Computed values

We ran MACE-MPA-0 (machine-learned potential) on Li2YSbS4 (I-4m2) and found that its enthalpy of formation is -1.3 eV/atom.

We ran DFT (PBEsol) on cubic AlTa (Pm-3m, #221) and found that its enthalpy of formation is 0.1 eV/atom. Experimentally, AlTa (phase not stated) has a formation enthalpy of -19.2 kcal/mol, or -0.416 eV/atom (298 K).

When PbMg2Se2Te (Immm) is calculated with B3PW91, the calculated band gap is 1.5 eV.

We ran rVV10 on ZrW2Se8 (P-3m1) and found that its lowest Γ-point phonon frequency excluding acoustic modes (imaginary reported as negative) is -26.01 cm⁻¹.

We ran DFT (PBEsol) on TiNi4S4 (I-42m) and found that its calculated band gap is 0.0 eV.

We ran r2SCAN meta-GGA on rhombohedral AlRh3Ce2 (R-3m, #166) and found that its enthalpy of formation is -0.9 eV/atom.

We ran PET-OMat-S (machine-learned potential) on orthorhombic Ta3N5 (Cmcm, #63) and found that its mean atomic volume is 13 A^3/atom. When it is measured, the volume is 12.82 Å³/atom (diffraction).

When monoclinic Al2SrRa2As4 (C2/m, #12) (on the lattice of Ba2SrAl2As4) is calculated with HSE06 hybrid DFT, the calculated band gap is 0.7 eV.